Simulation summary

GGA-PBE run on BNbRu in P-62m, [11-20] axis strained uniaxially by +1.5% finished: cell volume per atom = 12.4 A^3/atom
GGA-PBEsol run on ZrNbMoN3 in P21/m, -1% uniaxial strain along [001] finished: cell volume per atom = 10.5 A^3/atom
GGA-PBEsol run on Sr2MgWO6 in I4/m, -0.8% uniaxial strain along [001] finished: cell volume per atom = 12.3 A^3/atom
PET-OMat-S (machine-learned potential) run on Ta2O5 in Pmmn, -0.5% biaxial strain in the (100) plane finished: cell volume per atom = 14.0 A^3/atom [expt.: unstrained Ta2O5 (Pmmm): volume 12.73 Å³/atom (diffraction)]
SevenNet-0 (machine-learned potential) run on Li8O6V in R-3, biaxial ε∥ = -1%, (0001) plane finished: cell volume per atom = 8.4 A^3/atom
vdW-DF2 run on zinc-blende aluminum phosphide in F-43m, biaxial ε∥ = +3%, (111) plane finished: cell volume per atom = 23.1 A^3/atom
MACE-MPA-0 (machine-learned potential) run on AgAsSr in P6_3/mmc finished: cell volume per atom = 25.5 A^3/atom [expt.: volume 24.55 Å³/atom (diffraction)]
r2SCAN+rVV10 run on PbBr2 (lead bromide) in Pnma, [100] axis strained uniaxially by +2% finished: cell volume per atom = 36.1 A^3/atom
PBE+U run on AgFeSnO4 in Pmc21 finished: cell volume per atom = 12.1 A^3/atom
GGA-PBE run on RhRu in P2/m finished: cell volume per atom = 13.9 A^3/atom
vdW-DF-C09 run on WMoS3Te in P21/m finished: cell volume per atom = 19.5 A^3/atom
GGA-PBE run on ScN (scandium nitride) in P6_3/mmc finished: cell volume per atom = 11.8 A^3/atom [expt.: ScN (Fm-3m): volume 11.39 Å³/atom (diffraction)]